Calculated properties

ScYSrTe₄ (P2/m), (001) in-plane biaxial strain of +0.8%; PET-OMAD-S (machine-learned potential); V/N 35 Å^3/atom
AlBAs₂ (R3m), under 20 GPa pressure; DFT (LDA); V/N 15 Å^3/atom
orthorhombic perovskite MgTiO3 (Pnma); r2SCAN+rVV10; V/N 10 Å^3/atom [experiment: MgTiO3 (R-3): volume = 10.26 Å³/atom (diffraction)]
BaAu5Zn (I-4m2); PET-OMat-S (machine-learned potential); V/N 21 Å^3/atom